DFT results

orthorhombic intermetallic Fe$_2$PdPt$_3$Ni$_2$ in Pmmm by PBEsol → ρ 14.56 g/cm3, average nearest-neighbor distance ⟨d$_{NN}$⟩ 2.625 Å, unit cell dimension a 3.804 Å, b-axis lattice constant 3.809 Å, unit-cell parameter c 7.245 Å, Pd-site bond length averaged over the 12 nearest neighbours 2.648 Å
monoclinic SnWO$_5$ (tin tungsten oxide) in Pm by PBE (remark: without LO-TO splitting) → highest optical phonon frequency at Γ 854 cm-1
hexagonal ReSSe in P6$_3$mc by PBE+D3(BJ) → E$_{form}$ -0.26 eV atom⁻¹
MoSi2-type HfPd$_2$, biaxially strained by +2.4% in the (001) plane by WC → N(E) within ~0.2 eV of E$_F$ 0.602 states/eV per atom, mean carrier speed at the Fermi energy 4.205 10⁵ m/s, E$_{strain}$ 15.58 meV per atom, average in-plane stress (tensile positive) 6.066 GPa
tetragonal Cu$_2$SiO$_4$ in I4$_1$/amd, biaxially strained by +0.8% in the (001) plane by SevenNet-l3i5 (machine-learned potential) → E$_{strain}$ 1.132 meV per atom, average in-plane stress (tensile positive) 2.093 GPa
cubic intermetallic Pt$_2$BeGa in Fm-3m by WC → calculated E$_g$ 0.00 eV
Sr3MoCrO7 in I4mm by PBE+U → calculated E$_g$ sampled on the k-grid (possibly larger than the full-zone gap, set to 0 when less than 0.1 eV) 1.44 eV
trigonal Cd$_6$S$_5$Se in P3m1 by PET-MAD-S 1.6 (machine-learned potential) → incompressibility 59 GPa
monoclinic lithium bismuthate (LiBiO$_3$) in C2/c by mBJ (remark: doubtful) → hole effective mass m$_h$* harmonically averaged over directions 2.866 mₑ
rhombohedral NaBiH$_6$ (sodium bismuth hydride) in R-3, biaxially strained by +1.5% in the (0001) plane by MACE-MPA-0 (machine-learned potential) → cell volume per atom 14.6 Å³ per atom
orthorhombic Sn$_3$MgO$_4$ (tin magnesium oxide) in Amm2, biaxially strained by +0.8% in the (001) plane by PBE+D3(BJ) → first-shell O bond distance (max.) 2.255 Å, out-of-plane strain normal to (001) -0.683 %
hexagonal MgCo$_6$Ge$_6$ (magnesium cobalt germanide) in P6/mmm, biaxially strained by -1.5% in the (0001) plane by PBEsol → unit cell dimension a 4.918 Å, unit-cell parameter c 7.682 Å, ρ 8.396 g/cm3, average nearest-neighbor distance ⟨d$_{NN}$⟩ 2.420 Å, shortest Ge–neighbor distance in the first coordination shell 2.386 Å, first-shell Ge bond distance (max.) 2.592 Å; vs experiment: unstrained MgCo6Ge6 (P6/mmm): a = 5.071, c = 7.745 Å (diffraction)